- CuPt-ordered In₀.₅Al₀.₅P (R3m, no. 160): r²SCAN calculated direct gap Eg,dir 2.144 eV; vs lab value: In0.5Al0.5P (alloy, F-43m): smallest direct gap 2.69 eV (film, 5 K)
- delafossite CuScO₂ (R3̄m, no. 166): PET-OMat-S (machine-learned potential) frequency of the lowest Γ-point optical mode (negative values denote imaginary frequencies) 130.6 cm-1
- InGaSeTe, 2D slab, +2.4% in-plane biaxial strain: AM05 (remark: doubtful) electron affinity 4.5 eV
- Tl₃AsSe₂S (Cm, no. 8), +2.25% (001) biaxial strain: PET-OMat-S (machine-learned potential) strain energy 0.927 meV atom⁻¹, average of the two in-plane principal stresses (tension taken as positive) 0.198 GPa
- SrHgPBr (Pmm2), +2% uniaxial strain along [001]: GGA-PBE calculated band gap 1.0 eV
- NiAs-type SnCu (P6₃/mmc, no. 194): PW91 volume 19 A^3/atom; vs lab value: volume 19.33 Å³/atom (diffraction)
- PtNiGe₂ (Pmn2₁, no. 31): GGA-PBE DOS within ~0.2 eV of EF 0.300 states/eV per atom
- MgCdSn₂O₆ (R3, no. 146): GGA-PBE elastic stiffness c13 73.37 GPa, elastic stiffness c33 178.6 GPa, elastic stiffness c44 43.10 GPa, isotropic Poisson ratio (VRH) 0.313, longitudinal wave velocity of the polycrystalline aggregate 5.781 km s⁻¹, aggregate shear-wave velocity VS 3.018 km s⁻¹
- tetragonal GeO₂, at a pressure of 2.5 GPa: GGA-PBEsol unit cell dimension a 4.406 angstrom, c-axis length 2.882 angstrom, ρ_calc 6.211 g cm⁻³, mean NN distance 1.881 angstrom; vs lab value: GeO2 (P42/mnm) at ambient pressure: a = 4.396 Å (298 K, X-ray powder diffraction); GeO2 (α, tetragonal, P42/mnm) at ambient pressure: density 6.239 g/cm³ (293 K)
- Sr₂Zr₂Bi₃Cl₃ (Amm2, no. 38): PET-OMat-S (machine-learned potential) volume 33 A^3/atom
- 1T-PtSe2 (P-3m1): PBE+D3(BJ) volume 20 A^3/atom; vs lab value: volume 20.18 Å³/atom (diffraction)
- GeSi₂ (C2/c, no. 15): LDA reciprocal of the direction-averaged inverse hole effective mass 0.218 m_0
- MgZnW₂O₈ (P2, no. 3), +3% (001) biaxial strain: r²SCAN CBM effective mass 1.54 m_0
- SiC (Pmma, no. 51), at a pressure of 8 GPa: GGA-PBE (remark: doubtful: the cell's symmetry or starting geometry may have kept it from a lower structure) DOS within ~0.2 eV of EF 0.308 states/eV per atom, mean carrier speed at the Fermi energy 6.118 10⁵ m/s
- Co3NiCu4 (C2): PW91 magnetization M 0.7 μB per atom
- ordered Sn₀.₇₅Si₀.₂₅C (P4̄3m, no. 215), -1.2% (001) biaxial strain: optB86b-vdW volume 14 A^3/atom